| crystal | space group | system | lab value | functional | remark | net magnetic moment [μB/atom] |
|---|---|---|---|---|---|---|
| Mg2NiO3 | Immm, No. 71 | - | - | DFT (r2SCAN) | - | 0.0 |
| Rh3Co13 | Cmm2 | +1% biaxial strain in the (010) plane | - | DFT (PBEsol) | - | 1.4 |
| CrSiTe3 | R-3, No. 148 | - | saturation moment per atom = 0.572 μB (single crystal, 2 K, SQUID magnetometry) | mBJ | - | 0.6 |
| Ba3ScCo2O9 | P-3m1, No. 164 | - | - | DFT (PBEsol) | - | 0.2 |
| MnFe8Pd3 | Pmmm | - | - | DFT (PBEsol) | - | 2.2 |
| CrFe5Pt | R3m | on the lattice of CrFe5Ni | - | SOGGA11 | - | 0.2 |
| RuFe2ZnC | P4/mmm | - | - | DFT (r2SCAN) | - | 0.9 |
| CsRbNiCl5 | Imm2, No. 44 | - | - | DFT (PBEsol) | - | 0.1 |
| Ta2RuCo3Ni2 | Cmmm, No. 65 | - | - | DFT (PBEsol) | - | 0.2 |
| Mn2Co3Ge | P-3m1 | at 6 GPa | - | hybrid DFT (HSE06) | doubtful: the cell isn't fully relaxed | 1.9 |
| Pt3Co3Ni4 | P3m1, No. 156 | - | - | DFT-LDA | - | 0.8 |
| TiMnPd6 | P4/mmm, No. 123 | under 10 GPa | - | DFT (PBEsol) | - | 0.5 |